When Cd2SSe in P3m1 (+3% uniaxial strain along [0001], other dimensions held) is calculated with HSE06, the computed minimum direct energy gap is 1.201 eV.
We ran PBE+D3(BJ) on BiSbSe3 in R3m and found that its volume per atom is 27 Å³ per atom.
When PtSnZrSe6 in R3 is calculated with PBE (remark: doubtful: it includes the strain energy of another functional's geometry), the enthalpy of formation is -0.6 eV per atom.
We ran r²SCAN on TiHfSr2O6 in Amm2 and found that its electron effective mass m* is 1.91 mₑ.
We ran PET-OMAD-S (machine-learned potential) on Ge3N4 in P31c (-2% biaxial strain in the (10-10) plane) and found that its total energy per atom referenced to zero strain is 10.26 meV per atom and its direction-averaged in-plane stress σip (positive for tension) is -6.705 GPa.
When ReCsN2F2 in C2/c is calculated with vdW-DF-cx, the computed minimum direct energy gap is 1.084 eV.
When SnBaCO in P3m1 (same cell size and shape as BaGeCO) is calculated with LDA, the computed band-gap energy is 1.1 eV.
We ran PBE on SnZrSe4 in P2/m (under biaxial strain of +1.5% in the (100) plane) (remark: doubtful: the k-mesh, or the interpolation on it, may be too coarse) and found that its density of states N(E) averaged over approximately EF ± 0.2 eV is 0.225 states/eV per atom.
We ran SevenNet-l3i5 (machine-learned potential) on NiFe3Si in P213 (under biaxial strain of +2.4% in the (001) plane) and found that its total energy per atom referenced to zero strain is 8.997 meV per atom and its direction-averaged in-plane stress σip (positive for tension) is 5.205 GPa.
We ran PBE+rVV10L on TaGaBa2O6 in P4/mmm (under biaxial strain of -1.2% in the (100) plane) and found that its computed minimum direct energy gap is 1.617 eV.
We ran PBEsol on Zr3HfO8 in P-4m2 (under biaxial strain of -1.5% in the (001) plane) and found that its εzz (z normal to the (001) plane) is 0.699 %.
We ran r²SCAN+D3(BJ) on Pt3Se2Te4 in C2/m (C2/m-ordered, unlike-pair fraction 39%) and found that its density of states N(E) averaged over approximately EF ± 0.2 eV is 0.307 states/eV per atom and its ΔE relative to the Cm configuration is 11.13 meV per atom.
When InVGe2 in R3m is calculated with LDA, the computed band-gap energy is 0.0 eV.
When β-Fe2PO5 in I41/amd (+1.6% [001] uniaxial strain, lateral dimensions fixed) is calculated with r²SCAN, the average distance from each atom to its closest neighbor is 1.733 Å, the minimum first-shell coordination distance d_min of P is 1.532 Å and the first-shell P bond distance (max.) is 1.532 Å.
When anatase HfO2 in I41/amd is calculated with PBEsol (remark: doubtful), the energy relative to the fluorite phase is -30.24 meV per atom.
We ran PET-OMat-S+D3(BJ) (machine-learned potential) on zinc-blende InP in F-43m and found that its polycrystalline shear modulus in the Voigt-Reuss-Hill approximation is 30.04 GPa, its isotropic Young's modulus in the Voigt–Reuss–Hill (VRH) scheme is 77.91 GPa, its stiffness matrix element C11 is 88.98 GPa, its stiffness matrix element C12 is 51.31 GPa, its stiffness matrix element C44 is 41.08 GPa and its Poisson's ratio from the Hill-averaged bulk and shear moduli is 0.297. When it is measured, the shear modulus is 34.3 GPa (isotropic average of measured elastic constants), the Young's modulus is 86 GPa, the C11 is 101.1 GPa (298 K), the C12 is 57.6 GPa (single crystal, 298 K), the C44 is 46 GPa (cubic ZnS structure) and the Poisson's ratio is 0.36.